Calculated properties

formula	symmetry	system	lab value	functional	remark	result
PrClF<sub>2</sub>	P-3m1	-	-	r2SCAN+rVV10	4f levels left out	theoretical energy gap 6.14 eV
bismuth monosulfide (BiS)	P-3m1	-	-	r2SCAN+rVV10	-	bulk modulus K 35 GPa
Zn2Ti3O8	P63mc	-	-	DD-RSH-CAM with spin-orbit coupling	-	theoretical bandgap difference (lowest direct − fundamental, DD-RSH-CAM) 0.10 eV
CrAl2C2	C2	-	-	r2SCAN	-	bulk modulus K 156 GPa
Rb3LuH6	P21/c	-	-	G0W0 from r2SCAN	-	theoretical G₀W₀ gap 5.87 eV
ZnIn<sub>2</sub>SnP<sub>4</sub>(103) surface	I-42m	-	-	r2SCAN	-	surface energy 0.85 J m-2
AgZn<sub>2</sub>GaSe<sub>4</sub>	I-42m	-	-	r2SCAN	-	density 5.45 g/cm³; signed distance to the hull of all other phases (positive above) 9 meV atom⁻¹; atomization energy per atom 3.03 eV atom⁻¹
Mg<sub>7</sub>Cd<sub>8</sub>SnSi<sub>16</sub>P<sub>32</sub>	P2	treated as non-magnetic	-	r2SCANh	-	theoretical energy gap 0.75 eV
sarcopside ferrous phosphate	-	-	volume = 11.48 Å³/atom (10 K, diffraction)	r2SCAN+U	-	mean atomic volume 11.7 Å³/atom
SrMgTe2	Pnma	-	-	r2SCAN+rVV10	-	mean atomic volume 32.3 Å³/atom
CdSiAsP	I2<sub>1</sub>2<sub>1</sub>2<sub>1</sub>	-	-	r2SCAN+rVV10	-	ΔE<sub>f</sub> -0.23 eV atom⁻¹
CaTi<sub>2</sub>VSb<sub>4</sub>	Fmmm	-	-	r2SCAN	-	rigidity modulus 50 GPa; E 120 GPa
BiMnSbSe<sub>2</sub>S<sub>2</sub>	P2<sub>1</sub>	-	-	r2SCAN+rVV10	-	magnetic moment per atom 0.00 μ_B/atom
RuBe2H6	C2/m	-	-	r2SCAN	-	mean atomic volume 9.2 Å³/atom
LiY<sub>7</sub>Cu<sub>16</sub>O<sub>32</sub>	P1	-	-	HSE06	the magnetic order is undecided	magnetic moment per atom 0.00 μ_B/atom
cobalt aluminide (CoAl)	Imma	-	-	r2SCAN	-	signed spin polarisation of the current (majority +, minority −) 62 %; ω<sub>p</sub>,min over all directions 4.78 eV; ħω_p (largest principal component) 6.30 eV; product of bulk resistivity and electron mean free path 12.7 10⁻¹⁶ Ω m²; ρ<sub>0λ</sub> along the optimal transport axis 10.5 10⁻¹⁶ Ω m²; worst-axis ρλ product 19.9 10⁻¹⁶ Ω m²
TiTa2CN2	P63/mmc	dilute Cu solute	-	r2SCAN	-	ΔH<sub>sol</sub>(Cu) 2.20 eV; Cu dissolution enthalpy under solute-saturated conditions 2.20 eV; Cu solute misfit volume ΔV 0.5 Å³; excess of the dissolution enthalpy at saturation over its element-referenced value 0.00 eV
WCS	P63mc	(0001) surface	-	r2SCAN	may be polar	surface energy 0.64 J m-2
Ni<sub>2</sub>MnIn	Fm-3m	-	-	r2SCAN	-	theoretical energy gap 0.00 eV
Ga<sub>2</sub>P<sub>2</sub>HCl	P2<sub>1</sub>/m	-	-	r2SCAN+rVV10	-	ΔE<sub>f</sub> -0.59 eV atom⁻¹
La<sub>2</sub>ThScNi<sub>2</sub>	Pmm2	-	-	r2SCAN	-	bulk modulus K 48 GPa
Heusler LaCu<sub>2</sub>In	-	-	-	PBEsol	-	ΔE<sub>f</sub> -0.26 eV atom⁻¹
La<sub>2</sub>GaN<sub>3</sub>(101) surface	C2/c	-	-	r2SCAN	-	surface energy 1.07 J m-2
Cs<sub>2</sub>Rb<sub>3</sub>Na<sub>2</sub>Ag<sub>8</sub>V<sub>5</sub>O<sub>20</sub>	I-42m	-	-	r2SCAN+rVV10	-	magnetic moment per atom 0.00 μ_B/atom